First-principles data

Q: What does r²SCAN+rVV10 give for LiLuBr4 in No. 13?
A: The calculated band gap is 4.3 eV.

Measurements on BaSb2O6 (P-31m) find a volume of 15.59 Å³/atom (294 K, diffraction).
Task: estimate the r2SCAN result for BaSb2O6 in P-31m.
Answer: volume 16 Å³/atom

When MgTe (wurtzite (B4), P63mc) is measured, the formation enthalpy is -208 kJ/mol, or -1.08 eV/atom (298 K).
Task: estimate the r2SCAN result for MgTe (magnesium telluride) in No. 225.
Answer: formation energy -1.0 eV/atom

Q: What does PBE give for BaHgTe in F-43m?
A: The density is 5.93 g/cm³, the energy above competing phases is 187 meV/atom and the cohesive energy is 2.51 eV/atom.

Experimentally, Bi2O3 (monoclinic, P21/c) has a formation enthalpy of -574 kJ/mol, or -1.19 eV/atom (298 K).
Q: What does PBE give for HPC-bismuth sesquioxide?
A: The formation energy is -1.1 eV/atom.

Q: What does PBE give for CoRh2O4 in Fd-3m?
A: The volume is 11 Å³/atom.

Task: estimate the r2SCAN result for BaLa2ZnO5 in No. 140.
Answer: density 6.74 g/cm³, energy above competing phases -18 meV/atom and cohesive energy 5.91 eV/atom

Q: What does HSE06 give for α-lithium aluminium oxide in No. 166?
A: The calculated band gap is 8.5 eV.